formula & space group & system & theory & remark & result & measured \\
\hline
wurtzite SiGe & P6$_{3}$mc & - & r2SCAN & - & lowest optical phonon at the zone centre (negative if imaginary) 77.39 cm⁻¹ & - \\
MoSSe & - & sheet & r2SCAN & without LO-TO splitting & top optical phonon 435 cm⁻¹ & - \\
La2Ni2I & P-6m2 & -2.25% biaxial strain in the (11-20) plane, other dimensions held & SCAN & - & density of states within about 0.2 eV of the Fermi level 0.889 states/eV per atom & - \\
WMoO$_{6}$ & P2$_{1}$/m & -2.4% uniaxial strain along [010] & PBE & - & theoretical smallest direct gap 2.299 eV & - \\
NbAs & P$\bar{6}$m2 & - & PBEsol & - & density of states within about 0.2 eV of the Fermi level 0.201 states/eV per atom & - \\
rutile SnO2 & P42/mnm & at 12 GPa & LDA & - & volume 11.3 Å³ per atom & SnO2 (P42/mnm) at ambient pressure: volume 11.91 Å³/atom (diffraction) \\
SbTe4 & P4/mcc & - & vdW-DF-cx & doubtful & density of states within about 0.2 eV of the Fermi level 0.480 states/eV per atom & - \\
Sc$_{2}$InN$_{3}$ & P$\bar{3}$m1 & +2.4% biaxial strain in the (0001) plane, other dimensions held & r2SCAN & - & theoretical band gap 1.49 eV & - \\
TiCrB$_{3}$ & Cmcm & - & SevenNet-0 (machine-learned potential) & - & energy of formation -0.68 eV per atom & - \\
ScVAs$_{2}$ & R$\bar{3}$m & -0.8% biaxial strain in the (0001) plane & PBEsol & - & density of states within about 0.2 eV of the Fermi level 0.982 states/eV per atom; mean Fermi velocity 2.037 10⁵ m/s; spin polarisation near the Fermi level 70.28 %; largest spin moment on one atom 1.504 μB; energy relative to the unstrained cell 1.271 meV/atom; mean in-plane stress, positive in tension -1.253 GPa & - \\
In2GaP3 & I-4m2 & -3% biaxial strain in the (001) plane & SevenNet-0 (machine-learned potential) & - & energy relative to the unstrained cell 13.08 meV/atom; mean in-plane stress, positive in tension -2.881 GPa & - \\
CdMn$_{2}$ZnTe$_{4}$ & R3m & +1.6% uniaxial strain along [11-20], other dimensions held & PBE & - & hole mass (harmonic mean over directions) 0.166 m_e; largest spin moment on one atom 4.305 μB; energy relative to the unstrained cell 1.469 meV/atom; uniaxial stress, positive in tension 0.932 GPa & - \\
21R-SiC & R3m & +1.5% uniaxial strain along [1-100] & GFN1-xTB (tight binding) & - & mean electron mass 0.57 electron masses & unstrained SiC (alpha, wurtzite, P63mc): electron mass 0.6 m_e (300 K) \\
HfNb$_{2}$N$_{3}$ & I4/mmm & - & r2SCAN & - & lattice constant a 3.138 Å; lattice constant c 13.58 Å; density 10.09 g/cm³; mean distance to the nearest neighbour 2.182 Å; shortest distance from N to its first shell of neighbours 2.160 Å; longest distance from N to its first shell of neighbours 2.431 Å & - \\
GeSiO$_{4}$ & Cmmm & +0.5% uniaxial strain along [100] & vdW-DF-C09 & - & volume 8.8 Å³ per atom & - \\
GdO$_{2}$ & Fm$\bar{3}$m & at 4 GPa & HSEsol & - & theoretical band gap 0.00 eV & - \\
FeMo & Pm$\bar{3}$m & - & r2SCAN & - & elastic Debye temperature 393.8 K & - \\
BaTiSe$_{3}$ & Amm2 & - & PBEsol & doubtful & density of states within about 0.2 eV of the Fermi level 0.163 states/eV per atom & - \\
Al$_{3}$P$_{2}$As & P3m1 & +2.25% biaxial strain in the (10-10) plane & GW (G0W0 from LDA) & - & theoretical smallest direct gap 2.542 eV & - \\
BaCuSb & P6$_{3}$/mmc & at 1 GPa & r2SCAN & - & lattice constant a 4.573 Å; density 6.227 g/cm³; mean distance to the nearest neighbour 2.944 Å; mean distance from the Sb site to its 3 nearest neighbours 2.640 Å & BaCuSb (BeZrSi type, P63/mmc) at ambient pressure: a = 4.614, c = 9.412 Å \\
Bi$_{3}$SbSe$_{3}$Te$_{3}$ & Cm & - & r2SCAN & doubtful: it includes the strain energy of another functional's geometry & energy of formation -0.28 eV per atom & - \\
ScInN2 & R-3m & +3% uniaxial strain along [1-100] & PBE & - & lattice constant a 3.354 Å; lattice constant c 15.69 Å; density 6.242 g/cm³; mean distance to the nearest neighbour 2.279 Å; shortest distance from N to its first shell of neighbours 2.261 Å; longest distance from N to its first shell of neighbours 2.419 Å & - \\
Ti$_{4}$CN$_{3}$ & Pm$\bar{3}$m & at 7.5 GPa & PBE & - & density of states within about 0.2 eV of the Fermi level 0.355 states/eV per atom & - \\
Cs2PtI6 & Fm-3m & - & r2SCAN & - & volume 43.0 Å³ per atom & volume 38.59 Å³/atom (diffraction) \\